At the HSE06@PBE level, a B2 muriate of potash(110) slab (16.3 Å slab) shows an electron affinity of 1.10 eV. As measured, KCl (Fm-3m) has an electron affinity of 0.6 eV (published photoelectric threshold minus luminescence-excitation gap).
According to PBEsol, a neutral N vacancy (site 8 of 8) in V3Al3N8 [Pm] (periodic cell with 28 atoms) has a mean outward shift of the defect site's first shell of neighbours of -0.003 Å and a largest shift of a host atom of 0.067 Å.
At the PBEsol+D3 level, a strontium boride(110) slab [Pm-3m] (8.9 Å slab) shows a work function of 4.86 eV. In experiments on SrB6 (Pm-3m), the work function is 2.67 eV (Richardson constant 0.14 A/cm2K2).
At the MACE-MPA-0+D3(BJ) (machine-learned potential) level, Sb2SSeTe [R3m] (remark: without LO-TO splitting) shows a top optical phonon of 235 cm⁻¹.
At the PBEsol level, a sheet of 3R-WS2 [R3m] (1 layer) shows a theoretical band gap of 1.92 eV. Measurements on WS2 (R3m) find an optical gap of 2.0 eV (nanostructure, 1 layer, 295 K, photoluminescence).
According to PET-OMAD-S (machine-learned potential), a Zn2Mg2STe3(010) slab [Cm] (4.3 Å slab) has a surface energy of 0.27 J/m².
At the PBEsol level, GaAl5In2As8 [Imm2] shows a hole mass (harmonic mean over directions) of 0.157 m_e and an energy of mixing from InGa3As4 and InAl3As4 in the Amm2 structure of 0.669 meV/atom.
At the EAM (force field) level, an alpha-aluminium(111) slab (4.7 Å slab) shows a surface energy of 0.89 J/m². When Al (Fm-3m) is measured, the mean surface energy is 1.08 J/m² (solid at melting point).
According to MACE-MPA-0 (machine-learned potential), Pb6S5Se [C2/m] has a volume of 27.8 Å³ per atom.
At the rVV10 level, a sheet of β-InSe [P63/mmc] (2 layers) shows an electron affinity of 5.01 eV. When InSe (layered, R3m) is measured, the electron affinity is 4.45 eV (few layers).
At the PET-OMAD-S (machine-learned potential) level, delta-tungsten mononitride shows a volume of 10.1 Å³ per atom. As measured, WN (P-6m2) has a volume of 10.23 Å³/atom (diffraction).
At the PBE+D3(BJ) level, Bi substituting for Sn in SnGeSi2O8 [Pm] (1-in-4 replacement) (remark: doubtful: the moment doesn't fit the electron count, so bands are partly filled on this k-mesh) shows a theoretical widest gap near the Fermi level of 1.367 eV and a theoretical gap between filled and empty levels of 0.000 eV.
According to HSE06@PBE, a disilicon dinitride oxide(010) slab [Cmc21] (8.3 Å slab) has an ionization potential of 7.45 eV.
According to vdW-DF-C09, the (0001) surface of hcp Ag [P63/mmc] (11.8 Å film) has a surface energy of 1.30 J/m². Experiment gives Ag (Fm-3m) a mean surface energy of 1.1 J/m² (at the melting point).
According to PBE, NiCo4Si10 [C2/m] has a density of states within about 0.4 eV of the Fermi level of 0.289 states/eV per atom.
At the PBE0@PBE level, a sheet of Al4Te2SeS shows a theoretical band gap of 3.07 eV.
At the LDA level, Pb substituting for Al in AlGa3N2P2 [P3m1] (1-in-4 replacement) (remark: doubtful) shows a net spin moment of the cell of 0.303 μB and a largest spin moment on one atom of 0.042 μB.
At the PBEsol level, W3Ge2Si4 [C2/m] shows a volume of 13.9 Å³ per atom.
According to r2SCAN, a zincblende aluminum monophosphide(110) slab (11.6 Å slab) has an electron affinity of 4.45 eV.
At the PBEsol level, Al2ZrHf5N2 [Cm] shows a lattice constant a of 11.32 Å, a lattice constant b of 3.294 Å, a lattice constant c of 8.821 Å, a density of 10.76 g/cm³, a mean distance to the nearest neighbour of 2.349 Å and a β of the conventional cell of 90.02 °.
At the HSE06+D3(BJ)-ATM level, a neutral Mg vacancy in MgZnO2 [R-3m] (under -1.5% of biaxial strain in the (0001) plane ({111} on the underlying cubic axes), 28-atom cell) shows a theoretical widest gap near the Fermi level of 4.146 eV, a theoretical gap between filled and empty levels of 0.000 eV, a net spin moment of the cell of 2 μB and a largest spin moment on one atom of 0.210 μB. Experiment gives Mg0.5Zn0.5O (alloy) a band gap of 4.5 eV (film, metastable solid solution).
According to PBE, the (001) surface of Ta2NbGe6 [C222] (6.8 Å film) has a density of states within about 0.2 eV of the Fermi level of 0.951 states/eV per atom.
At the SevenNet-0 (machine-learned potential) level, Sn2CGe [R3m] (remark: doubtful: it relaxed to a cell whose proportions differ from the given one's by over 8%) shows an energy of formation of 0.63 eV per atom.
At the PBEsol level, AuPd [R-3m] (+0.8% in-plane biaxial strain, (0001)-oriented (pseudocubic {111})) shows a density of states within about 0.4 eV of the Fermi level of 0.666 states/eV per atom.